Simulation summary

SrYZn2Ga2 in P-3m1 by PET-OMat-S (machine-learned potential) (remark: without LO-TO splitting) => ω$_{max}$(Γ) 191 cm⁻¹
Cd$_4$MgZnSe$_5$Te in Cm, #8 by PET-OMat-S (machine-learned potential) (remark: without LO-TO splitting) => ω$_{max}$(Γ) 279 cm⁻¹
Cu2ZnGeTe4 in I-42m, -1.5% uniaxial strain along [100] by PET-MAD-S 1.6 (machine-learned potential) (remark: without LO-TO splitting) => ω$_{max}$(Γ) 220 cm⁻¹
P2Se in P21/m, -1.5% biaxial strain in the (001) plane by rVV10 (remark: without LO-TO splitting) => ω$_{max}$(Γ) 442 cm⁻¹
MnPd2In in Fm-3m, +1.5% biaxial strain in the (001) plane by DFT (PBEsol) (remark: without LO-TO splitting) => ω$_{max}$(Γ) 192 cm⁻¹
TiTaSb in I4/mmm by HSE06 hybrid DFT (remark: without LO-TO splitting) => ω$_{max}$(Γ) 253 cm⁻¹
PtAg$_3$ in Pm$\bar{3}$m, #221 by WC (remark: without LO-TO splitting) => ω$_{max}$(Γ) 190 cm⁻¹
Hf$_2$GaSb$_3$ in P$\bar{4}$m2, #115, under 1.5 GPa pressure by DFT (PBEsol) (remark: without LO-TO splitting) => ω$_{max}$(Γ) 207 cm⁻¹
La$_2$MgZnN in P4/mmm, #123, under 4.5 GPa pressure by DFT-LDA (remark: without LO-TO splitting) => ω$_{max}$(Γ) 631 cm⁻¹
K$_2$NaP in F$\bar{4}$3m, #216 by MACE-MPA-0 (machine-learned potential) (remark: without LO-TO splitting) => ω$_{max}$(Γ) 181 cm⁻¹
monoclinic SrC$_2$ by r2SCAN meta-GGA (remark: without LO-TO splitting) => ω$_{max}$(Γ) 1914 cm⁻¹; vs lab value: SrC2 (I4/mmm): highest zone-centre phonon 1850 cm⁻¹ (powder)
Cd$_3$ZnO$_4$ in P$\bar{4}$3m, #215, +0.5% (110) biaxial strain by WC (remark: without LO-TO splitting) => ω$_{max}$(Γ) 509 cm⁻¹
orthorhombic tridymite (SiO$_2$) in C222$_1$, #20, -2% (100) biaxial strain by DFT (PBEsol) (remark: without LO-TO splitting) => ω$_{max}$(Γ) 1245 cm⁻¹; vs lab value: unstrained SiO2 (P42/mnm): highest zone-centre phonon 966.2 cm⁻¹ (Raman)
SrNi2Al in R-3m by DFT-LDA (remark: without LO-TO splitting) => ω$_{max}$(Γ) 385 cm⁻¹
zinc-blende GaAs in F-43m by bond-order (force field) (remark: without LO-TO splitting) => ω$_{max}$(Γ) 305 cm⁻¹; vs lab value: highest zone-centre phonon 269.1 cm⁻¹ (polycrystal, 295 K, micro-Raman)
Sr2Ag2Al in Immm by DFT (PBEsol) (remark: without LO-TO splitting) => ω$_{max}$(Γ) 233 cm⁻¹